Task: estimate the PBEsol result for ordered Cs0.5Rb0.5AgBr3 [I-4m2, no. 119].
Answer: atomic volume 30.4 Å³/atom

Task: estimate the PBEsol result for V8Ga4B3C [R3m, no. 160].
Answer: atomic volume 12.1 Å³/atom

Task: estimate the HSE06+D3 result for AlInGa4Te3S3 [Cm, no. 8].
Answer: atomic volume 26.7 Å³/atom

Task: estimate the r2SCAN result for TiW8 [I4/mmm].
Answer: atomic volume 15.9 Å³/atom

Q: What does r2SCAN give for TaNi3Al2 [P4/mmm, no. 123]?
A: The atomic volume is 12.5 Å³/atom.

Task: estimate the Stillinger-Weber (force field) result for ordered Zn0.25Cd0.25Hg0.5S0.75Se0.25 [Pm, no. 6].
Answer: atomic volume 24.4 Å³/atom

Task: estimate the r2SCAN result for δ-TaNO.
Answer: atomic volume 13.1 Å³/atom
Measurements on TaNO (P21/c) find a volume of 10.76 Å³/atom (diffraction).

Task: estimate the r²SCAN+rVV10 result for Cd3PbS4 [Pm-3m, no. 221].
Answer: atomic volume 21.6 Å³/atom

Task: estimate the r2SCAN result for PdAg5Sn2 [P3m1].
Answer: atomic volume 19.1 Å³/atom

Q: What does r2SCAN give for antiperovskite Ba3SnO [Pm-3m]?
A: The atomic volume is 32.6 Å³/atom.
Experimentally, Ba3SnO (Pm-3m) has a volume of 32.34 Å³/atom (diffraction).

Q: What does PET-OMat-S (machine-learned potential) give for ZrMn6AlSn5 [P-6m2]?
A: The atomic volume is 16.9 Å³/atom.

Q: What does PBEsol give for Zn6S5Se [P31m, no. 157]?
A: The atomic volume is 19.7 Å³/atom.

Task: estimate the r2SCAN result for Y4PdCu2Zn [R-3m].
Answer: atomic volume 21.4 Å³/atom

Q: What does PBEsol give for MoPt2SiGe2 [Pmc21]?
A: The atomic volume is 15.3 Å³/atom.

Task: estimate the HSE06 result for NaAgGaAlO4 [I-4].
Answer: atomic volume 13.0 Å³/atom

Task: estimate the r2SCAN result for BaPb4Se5 [Immm].
Answer: atomic volume 30.9 Å³/atom